- alpha-tantalum hemicarbide: r2SCAN+rVV10 cohesive energy (E_c) 8.85 eV/atom; vs experiment: Ta2C (hexagonal): cohesive energy 8.58 eV per atom (atomization energy from thermochemical data at 298 K)
- monoclinic cesium dihydrogen phosphate [P21/m]: PBE E_f -1.83 eV/atom; vs experiment: formation enthalpy -374 kcal/mol (298 K)
- barium manganese fluoride (BaMnF4) [Cmc21]: optB86b-vdW, Reuss's bound, as under hydrostatic pressure K_0 50 GPa
- zircon lutetium orthovanadate: PBEsol E_f -3.04 eV/atom
- orthorhombic germanium selenide: r2SCAN cohesive energy (E_c) 3.40 eV/atom; vs experiment: cohesive energy 642 kJ/mol, or 3.33 eV per atom (heats of formation)
- Na2Ga2GeS6 [Fdd2]: r2SCAN+D3 unit-cell edge length a 12.579 Å, lattice parameter b 22.440 Å, cell length c 7.191 Å; vs experiment: a = 12.405, b = 22.73, c = 7.274 Å (single crystal, 293 K, single-crystal X-ray diffraction, on the paper's own axes)
- KAsSe2 [Cc], on the r2SCAN+rVV10 structure: PBE0 calculated VBM–CBM gap 2.97 eV
- B2 cesium bromide: revPBE+D3 (remark: of the electrons alone, at long wavelengths) index of refraction 1.71, Δn 0.000; vs experiment: refractive index 1.6984 (at 589.3 nm)
- cubic Y2O3 [Ia-3], on the r2SCAN structure: G0W0 from HSE06 calculated VBM–CBM gap 6.65 eV; vs experiment: band gap 5.6 eV (cubic)
- δ-cesium lead iodide [Pnma]: r2SCAN0 average volume per atom 46.2 A^3/atom; vs experiment: volume 47.46 Å³/atom (295 K, diffraction)
- A15 Ti3Au: HSE06, corrected for spin-orbit coupling E_f -0.38 eV/atom
- Zn2MoO4(TeO3) [P21]: LDA E_f -1.79 eV/atom
- α-NiS [P63/mmc]: BEEF-vdW unit-cell edge length a 3.487 Å, cell length c 5.329 Å; vs experiment: a = 9.616 Å (hexagonal)
- Ca10Ge16B6O51 [Pba2]: PBE unit-cell edge length a 15.292 Å, lattice parameter b 26.684 Å, cell length c 4.781 Å
- spinel-type potassium tetracyanozincate: LDA average volume per atom 20.4 A^3/atom; vs experiment: volume 22.41 Å³/atom (diffraction)
- gadolinium monosilicide (GdSi) [Pnma]: r2SCAN0 unit-cell edge length a 7.927 Å, lattice parameter b 3.895 Å, cell length c 5.773 Å; vs experiment: a = 7.973, b = 3.858, c = 5.753 Å (diffraction, on the paper's own axes)